DFT results

formula; space group; case; theory; remark; result; experimental value
delafossite CuGaO2; R-3m; (0001) in-plane biaxial strain of -1%; DFT (PBEsol); -; calculated minimum vertical band gap 1.693 eV; unstrained CuGaO2 (Pna21): band gap 1.47 eV (powder, diffuse reflectance absorption edge)
Ge2C; I41/amd; -; PET-OMAD-S (machine-learned potential); -; formation enthalpy 0.55 eV/atom; -
rock salt CdTe; -; -; DFT (PBEsol); -; cell volume per atom 27.1 Å^3/atom; CdTe (F-43m): volume 34.01 Å³/atom (diffraction)
MgBe2N2; P-3m1; external pressure of 1.5 GPa; PET-MAD-S 1.6 (machine-learned potential); -; "κ_l,avg (300 K) 39.46 W/m-K; κ_L (⊥ c, 300 K) 45.48 W/m-K; c-axis κ_lat at room temperature 27.41 W/m-K; average lattice thermal conductivity of the isotopically pure crystal at room temperature 41.53 W/m-K"; -
alpha-GaN; -; uniaxial strain ε = -1% along [0001]; Stillinger-Weber (force field); -; "strain energy E_s 1.102 meV per atom; uniaxial stress (tension positive) -3.057 GPa"; -
TiNbAl2; I4/mmm; -; DFT (PBEsol); without LO-TO splitting; highest Γ-point phonon frequency 315 cm-1; -
B2 RuSi; -; -; SevenNet-0 (machine-learned potential); -; formation enthalpy -0.61 eV/atom; RuSi (phase not stated): formation enthalpy -84.5 kJ/mol (298 K)
antifluorite Na2Se; Fm-3m; +3% uniaxial strain along [001]; DFT (PBEsol); -; cell volume per atom 26.3 Å^3/atom; unstrained Na2Se (Fm-3m): volume 26.31 Å³/atom (diffraction)
stishovite (SiO2); P42/mnm; -; PET-OMAD-S (machine-learned potential); without LO-TO splitting; highest Γ-point phonon frequency 911 cm-1; highest zone-centre phonon 967 cm⁻¹ (rutile (stishovite), Raman scattering)
B1 MgS; -; -; DFT (PBEsol); -; average electron effective mass 0.34 mₑ; -
Al2AsSb; P-4m2; -; GW (G0W0 from PBE); -; calculated minimum vertical band gap 1.305 eV; -
rhombohedral LaOF; -; -; DFT-LDA; -; calculated minimum vertical band gap 4.169 eV; -
NaHF2; R-3m; -; DFT (PBEsol); without LO-TO splitting; highest Γ-point phonon frequency 1710 cm-1; highest zone-centre phonon 1500 cm⁻¹ (A2u, HF2 asymmetric stretch, broad band, vibrational and neutron spectroscopy)
LiPN2; I-42d; +2% [100] uniaxial strain, lateral dimensions fixed; HSE06@PBE; -; calculated E_g 5.11 eV; -
RuTaAl2; I4/mmm; -; DFT (PBEsol); -; Debye temperature Θ_D from the average sound velocity 325.2 K; -
vacancy-ordered double perovskite Cs2PtI6; -; -; DFT (PBE); -; cell volume per atom 45.2 Å^3/atom; volume 38.59 Å³/atom (diffraction)
Pt; Fm-3m; +4.5% uniaxial strain along [110]; MACE-MPA-0 (machine-learned potential); -; cell volume per atom 15.8 Å^3/atom; unstrained Pt (Fm-3m): volume 15.08 Å³/atom (diffraction)
C15 ZrV2; Fd-3m; on the lattice of ZrMo2; DFT (PBEsol); without LO-TO splitting; highest Γ-point phonon frequency 166 cm-1; -
KLaS2; R-3m; -; PET-OMAD-S (machine-learned potential); -; "lowest q = 0 optical phonon frequency ν_opt (minus sign if imaginary) 91.13 cm-1; κ_l,avg (300 K) 1.835 W/m-K; κ_L (⊥ c, 300 K) 1.958 W/m-K; c-axis κ_lat at room temperature 1.591 W/m-K; average lattice thermal conductivity of the isotopically pure crystal at room temperature 1.839 W/m-K"; -
zinc blende BeS; -; -; HSEsol; -; calculated minimum vertical band gap 6.791 eV; -
B2 YZn; -; +3% [001] uniaxial strain, lateral dimensions fixed; DFT (PBEsol); -; intrinsic resistivity at 300 K 63.2 μΩ-cm; unstrained YZn (β' (ordered beta-brass type), Pm-3m): resistivity 30 μΩ cm (single crystal, 298 K, approximate value)
CuNiAl3; P3m1; -; EAM (force field); -; cell volume per atom 15.9 Å^3/atom; -
YNi2B2C; I4/mmm; -; DFT (PBEsol); -; (ρλ)_c 12.24 10⁻¹⁶ Ω m²; -
Na7LiO4; P-43m; -; DFT (PBEsol); -; "average high-frequency dielectric constant 3.191; static refractive index n(0) averaged over directions 1.786; optical anisotropy Δn (n_e − n_o) 0.000"; -
NbSiAs; P4/nmm; -; MACE-MPA-0 (machine-learned potential); -; cell volume per atom 16.4 Å^3/atom; volume 16.04 Å³/atom (diffraction)
wurtzite SiGe; P63mc; (0001) in-plane biaxial strain of -1.6%; DFT (PBEsol); -; "C33 202.0 GPa; C44 44.99 GPa; strain energy E_s 7.396 meV per atom; average in-plane stress (tensile positive) -3.492 GPa; Poisson's ratio (Voigt–Reuss–Hill average) 0.236; longitudinal wave velocity of the polycrystalline aggregate 6.458 km s⁻¹"; -
Pt2Si; I4/mmm; +0.5% biaxial strain in the (001) plane; DFT (PBEsol); -; "a-axis lattice constant 3.949 angstrom; c 5.908 angstrom; mass density 15.08 g/cm^3; mean nearest-neighbour distance 2.466 angstrom; d_min(Si–first shell) 2.466 angstrom; distance from Si to its farthest first-shell neighbor 2.466 angstrom"; unstrained Pt2Si (α, ZrH2 type, I4/mmm): a = 3.933, c = 5.91 Å (at 34 at.% Si), density 15.196 g/cm³ (at 34 at.% Si, X-ray density)
NaTaN2; R-3m; (11-20) in-plane biaxial strain of -0.8%; r2SCAN meta-GGA; -; cell volume per atom 11.7 Å^3/atom; -
BeZnSeTe; R3m; +2% uniaxial strain along [0001]; DFT (PBEsol); -; "Hill shear modulus 34.31 GPa; Young's modulus (Voigt–Reuss–Hill average) 86.54 GPa; C11 113.3 GPa; C12 37.78 GPa; C13 29.48 GPa"; -
gamma TiAl; -; -; DFT-LDA; -; lowest q = 0 optical phonon frequency ν_opt (minus sign if imaginary) 274.3 cm-1; -
Ba2NBr; R-3m; -; r2SCAN meta-GGA; -; "mass density 5.219 g/cm^3; mean nearest-neighbour distance 2.964 angstrom; a-axis lattice constant 4.137 angstrom; c 23.73 angstrom; ⟨d_NN⟩ (Br site, 6-fold coordination) 3.452 angstrom"; -
MgZnO2; R3m; +1.5% biaxial strain in the (0001) plane, other dimensions held; DFT (PBEsol); -; "mean nearest-neighbour distance 1.985 angstrom; d_min(Zn–first shell) 1.981 angstrom; distance from Zn to its farthest first-shell neighbor 2.004 angstrom"; -